Simulation summary

orthorhombic Rb3BAs2 (No. 71), (001) surface plane, slab: large by the study of adsorption in HSE06+D4 (starting from r²SCAN+rVV10's structures) → HSE06-D4 Ead of H 0.52 eV
tetragonal TaGa2Al (No. 119) by r²SCAN+rVV10 → cell volume per atom 15.4 Å³/atom
orthorhombic CdSb2O6 (No. 62) by the study of doping limits (r²SCAN+rVV10, against HSE06's band edges) → n-type doping limit (E_CBM − EF) -1.08 eV, E_pin(p-type) − E_VBM 1.61 eV
Cs2Pd3Se4 (Fmmm) by r2SCAN → B0 21 GPa
rhombohedral ScHf4N5 (No. 166) by r2SCAN → B0 267 GPa
monoclinic BaCuGa (No. 12), (110) surface plane by r2SCAN → electron work function 2.11 eV
tetragonal CuHg2AlTe4 (No. 82), hydrogen interstitial by the study of a defect (r²SCAN+rVV10, against HSE06's band edges) → formation energy of the defect with the Fermi level at mid-gap, under growth conditions that favour it 1.70 eV
orthorhombic NaO2 (No. 63) by r2SCAN → cell volume per atom 11.8 Å³/atom [measured: NaO2 (Pnnm): volume = 13.53 Å³/atom (diffraction)]
orthorhombic PbV2O6 (No. 60) by r2SCAN → total magnetic moment per atom 0.00 Bohr magnetons per atom
gamma-Ca3(PO4)2, copper interstitial by r²SCAN, against HSE06's band edges → donor ionization energy ΔED from the conduction band edge 2.13 eV, acceptor ionization energy 5.35 eV, ionization energy of the deepest defect level, measured from the nearer band edge 2.13 eV
tetragonal NaLaSe2 (No. 141) by r2SCAN → electronic contribution to the dielectric constant from r2SCAN 5.64
tetragonal Na10SnW3S16 (No. 82) by r2SCAN → total magnetic moment per atom 0.00 Bohr magnetons per atom
BiTiRuO6 (P312) by r²SCAN+rVV10 → total magnetic moment per atom 0.00 Bohr magnetons per atom
rhombohedral HgCd6Te7 (No. 146) by G0W0 from r²SCAN (with r²SCAN's spin-orbit coupling added) → calculated lowest direct energy gap at the G0W0 level including spin–orbit interaction 1.21 eV, calculated energy difference between the lowest direct and fundamental quasiparticle gaps (G₀W₀ including spin–orbit coupling) 0.00 eV
trigonal Si5C5H2 (No. 156), gap: HSE06, wavelength: 589, thickness: 500 by r²SCAN with independent particles and HSE06's gap, at 589 nm → n at 589 nm (for ħω < direct Eg) 2.37, double refraction at 589 nm (if that is longer than the direct-gap wavelength) 0.033
Zr5O4 (I4/m) by r2SCAN → cell volume per atom 13.3 Å³/atom